DFT results

CsSnBi in P6_3mc, (10-10) surface plane, film thickness 4.0 Å
functional: HSE
calculated bandgap: 0.7 eV

AlB2-type YB2, point defect F_B, sublattice concentration 1/36
functional: HSE
density of states N(E) averaged over approximately E_F ± 0.4 eV: 0.254 states/eV per atom

Zr2MoRh in P4/mmm, point defect Vac_Mo^{0}, supercell of 32 atoms
functional: r2SCAN+D3(BJ)-ATM+SOC
density of states N(E) averaged over approximately E_F ± 0.4 eV: 0.859 states/eV per atom

GaSe in P-6m2, point defect Ti_Ga (site 1 of 2), sublattice concentration 1/16
functional: HSE
remark: doubtful
calculated maximum gap around the Fermi energy: 1.362 eV
experimental value: undoped GaSe (P-6m2): band gap = 2.03 eV (300 K, quoted from Bube 1960)